Computed values

PuS (plutonium monosulfide) (P6_3/mmc), initialized in the NiAs-type phase / LDA (remark: doubtful: it includes the strain energy of another functional's geometry) / E_form -1.7 eV/atom [measured: PuS (Fm-3m): formation enthalpy -105 kcal/mol (298 K)]
AgNiIn2 (P3m1) / LDA / N(E) within ~0.2 eV of EF 0.518 states/eV per atom
ZrTiCu (P4/nmm) / PBEsol / E_form -0.1 eV/atom
chalcopyrite AGS, (100) plane strained biaxially by +0.8% / HSE06 / calculated smallest direct gap 2.251 eV / mh* (harmonic average over directions) 0.564 m_e / strain energy per atom 0.501 meV atom⁻¹ / average in-plane normal stress (+ tensile, − compressive) 0.530 GPa [measured: unstrained AgGaS2 (I-42d): band gap 2.73 eV]
MgCdHg2Se4 (P3m1), P3m1-type order, 30% pairs of dissimilar atoms / r²SCAN (remark: doubtful: the gap is so narrow that the bands may be inverted) / conduction-band effective mass 0.04 m_e
BaSn2 (P6/mmm) / r2SCAN+SOC (remark: doubtful) / mean Fermi speed 5.433 10⁵ m/s
Ti5Co4Al (P4/mmm) / LDA (remark: doubtful: it relaxed to a cell whose proportions differ from the given one's by over 8%) / volume 13 Å³/atom
V2WNb2 (R-3m) / LDA / N(E) within ~0.2 eV of EF 1.283 states/eV per atom
Ba4AgP (P2/m) / PET-OMat-S (machine-learned potential) / bulk modulus 11 GPa
PdPtSi2 (P4mm) / RPA@r2SCAN / E_form -0.5 eV/atom
Cd2SnHg3Te6 (Cm) / PBEsol / volume 28 Å³/atom
ScGaInBN4 (Pm) / r²SCAN / volumetric mass density 5.298 g/cm³ / avg. NN distance rNN 1.816 Å / a-axis length 5.046 Å / b-axis lattice constant 3.242 Å / c-axis lattice parameter 5.679 Å / ∠(a, c) of the conventional cell 90.87 degrees
Fe6PtPdNi2 (P4mm), -4.5% biaxial strain in the (001) plane / HSE06 / N(E) within ~0.2 eV of EF 0.390 states/eV per atom / spin polarization around the Fermi energy -44.76 % / maximum local spin moment 3.255 Bohr magnetons
tetragonal yttrium dicarbide, uniaxial strain ε = +1% along [110] / r²SCAN / a-axis length 3.690 Å / c-axis lattice parameter 6.183 Å / volumetric mass density 4.456 g/cm³ / avg. NN distance rNN 1.677 Å / distance from yttrium to the closest atom in its first coordination shell 2.445 Å / longest Y–neighbour distance in the first coordination sphere 2.704 Å [measured: unstrained YC2 (I4/mmm): a = 3.664, c = 6.169 Å (diffraction), density 4.58 g/cm³ (X-ray density)]
LaCe2SnO (P4/mmm) / r²SCAN (remark: doubtful) / minimum optical phonon frequency ω_min at the Γ point (imaginary modes negative) 94.39 cm-1
VAu4 (C2/m) / r2SCAN-L / N(E) within ~0.4 eV of EF 0.575 states/eV per atom / maximum local spin moment 2.215 Bohr magnetons [measured: VAu4 (I4/m): ordered moment 1 μB (for V, pulsed-field magnetization)]
MnFePtNi (Pmmm), at p = 1.5 GPa / PET-OMat-S (machine-learned potential) / volume 12 Å³/atom
36H-silicon carbide / PBEsol / minimum optical phonon frequency ω_min at the Γ point (imaginary modes negative) 25.81 cm-1 / relative permittivity εr (electronic contribution, averaged over directions) 7.180 / mean long-wavelength refractive index 2.680 / optical anisotropy Δn (ne − no) 0.047 [measured: SiC (moissanite, P63mc): size of the birefringence 0.043 (synthetic); SiC (phase not stated): electronic permittivity 6.7 (table mostly at 300 K); SiC (wurtzite, P63mc): refractive index 2.648 (at 589.5 nm)]
Hf8CoPd3 (P4/mmm) / PBEsol / volumetric mass density 13.67 g/cm³ / avg. NN distance rNN 2.815 Å / a-axis length 3.211 Å / c-axis lattice parameter 21.28 Å / first-shell ⟨d⟩ at the Hf site 3.073 Å
La3Au3Bi4 (I-43d), at p = 1 GPa / PET-OMat-S (machine-learned potential) / volume 28 Å³/atom
TaAg5Zn4 (P4/mmm) / r²SCAN / c33 124.5 GPa / c44 66.69 GPa / Hill-averaged Poisson ratio 0.362 / longitudinal acoustic velocity (polycrystalline average) 3.994 km/s / shear sound speed (polycrystalline) 1.857 km/s / Debye characteristic temperature from elastic data 247.6 K
ZrTiNi2Si2 (P-4m2) / PBEsol / c33 285.6 GPa / c44 90.96 GPa / Hill-averaged Poisson ratio 0.262 / longitudinal acoustic velocity (polycrystalline average) 7.053 km/s / shear sound speed (polycrystalline) 4.005 km/s / Debye characteristic temperature from elastic data 537.6 K
Li2HAsS4 (P1) / HSE06 / volumetric mass density 2.254 g/cm³ / avg. NN distance rNN 2.010 Å / a-axis length 5.440 Å / b-axis lattice constant 5.531 Å / c-axis lattice parameter 6.511 Å / average distance from the As site to its 4 nearest neighbors 2.175 Å
Mn5Ga3 (I4/mcm) / r²SCAN / net spin moment 2.2 μ_B/atom